First-principles data

AuPtHo [P-62m, hexagonal] / r²SCAN (remark: 4f moments left out) / net magnetization: 0.00 μB per atom
BeYSiBO6 [P-1, triclinic] / r²SCAN / shear modulus of elasticity: 112 GPa / Young modulus: 271 GPa
CoHfLaSi [P2_1/m, monoclinic] / r²SCAN / net magnetization: 0.24 μB per atom
hexagonal yttria [P-3m1, trigonal] / r²SCAN / net magnetization: 0.00 μB per atom
MnCoIrSi [F-43m] / r2SCAN+rVV10 / net magnetization: 1.25 μB per atom
RuFeMn2O6 [R-3, rhombohedral], (01-18) surface / r2SCAN+U / surface energy σ: 1.18 J/m²
NbTeF2 [R-3, rhombohedral] / r2SCAN+rVV10 (remark: the magnetic order is undecided) / maximum atomic magnetic moment μ_max: 0.06 μB / magnetisation μ0M: 0.02 T / Fermi-level spin polarization magnitude: 42 %
VNbSrO6 [P2_1/c, monoclinic] / r²SCAN / crystal density: 4.25 g cm⁻³ / decomposition energy ΔEd (compound minus competing phases): 27 meV per atom / cohesive energy of the solid: 6.28 eV/atom
NiCu2O3 [Pmmn, orthorhombic] / r2SCAN+U+rVV10 / E_f: -0.93 eV/atom
CuTi2SbO6 [Pbca] / r2SCAN+rVV10 / theoretical lowest direct bandgap: 0.96 eV
NaLiTi3C3N8 [Cm, monoclinic] / r²SCAN / E_f: -0.72 eV/atom
TiPbO4 [P4/nbm, tetragonal] / r2SCAN+rVV10 / E_f: -1.98 eV/atom
barium monoxide [P4/nmm, tetragonal] / r²SCAN / V/N: 20.5 A^3/atom
Ni2Au2Se5 [P21/m] / r2SCAN+rVV10 / E_f: -0.21 eV/atom
SnFeSe2O6 [P-1, triclinic] / r2SCAN+U+rVV10 / E_f: -1.28 eV/atom
YPtB [P213] / r²SCAN / V/N: 16.6 A^3/atom
AlSeF7 [Cc, monoclinic] / HSE06 / theoretical band gap: 7.26 eV
NbSnO3F [Pna2_1, orthorhombic] / G0W0@r2SCAN / theoretical minimum direct gap minus fundamental gap from G0W0, excluding exciton binding: 0.13 eV
V2MnS4 [C2/m, monoclinic] / r2SCAN+rVV10 / maximum atomic magnetic moment μ_max: 4.17 μB / magnetisation μ0M: 0.10 T / energy advantage of parallel spin alignment over the best alternative arrangement: -61.3 meV per magnetic atom
α-iron(III) oxide, (10-17) surface / r2SCAN+U / surface energy σ: 1.51 J/m²; vs experiment: Fe2O3 (haematite, R-3c): mean surface energy 1.357 J/m² (surface free energy in vacuo)
triiron boride [P4_2/n, tetragonal] / r²SCAN / V/N: 9.9 A^3/atom
Sn3HfO5 [I4mm, tetragonal] / r2SCAN+rVV10 / V/N: 15.7 A^3/atom
bismuth(III) oxide [Pnma, orthorhombic] / the learned potential PET-MAD, at its own relaxed structure and not DFT's / V0 (MLIP-relaxed structure): 18.07 A^3/atom / formation energy from a machine learning potential at its own optimized geometries: -1.247 eV/atom / formation energy with respect to competing phases, with relaxations and energies from the same ML interatomic potential: 36 meV per atom; vs experiment: Bi2O3 (P-421c): volume 16.91 Å³/atom (diffraction); Bi2O3 (P21/c): formation enthalpy -573.9 kJ/mol
CoMn5Ge2 [Amm2, orthorhombic] / r²SCAN / shear modulus of elasticity: 57 GPa / Young modulus: 143 GPa
SnSrNa2Se4 [I-42m, tetragonal], (1 0 0) surface / r2SCAN+rVV10 / surface energy σ: 0.38 J/m²
InZn3N3 [P-4m2, tetragonal] / r²SCAN / V/N: 12.8 A^3/atom
Ga4Ge3 [Pm] / r²SCAN / E_f: 0.05 eV/atom
MoMn2MgO6 [Ibca, orthorhombic] / r2SCAN+U / maximum atomic magnetic moment μ_max: 3.53 μB / magnetisation μ0M: 1.06 T / Fermi-level spin polarization magnitude: 100 % / energy advantage of parallel spin alignment over the best alternative arrangement: 15 meV per magnetic atom
SnZr6Si2 [Pnma, orthorhombic] / r²SCAN (remark: the magnetic order is undecided) / maximum atomic magnetic moment μ_max: 0.37 μB / magnetisation μ0M: 0.10 T / Fermi-level spin polarization magnitude: 4 % / energy advantage of parallel spin alignment over the best alternative arrangement: 1 meV per magnetic atom
ScWCu2C [C2/m] / r²SCAN / E_f: -0.23 eV/atom
HfInPo [P-3m1] / r2SCAN+rVV10 / E_f: -0.24 eV/atom
ScFe2CaN3 [P2/m, monoclinic] / r²SCAN / E_f: -0.85 eV/atom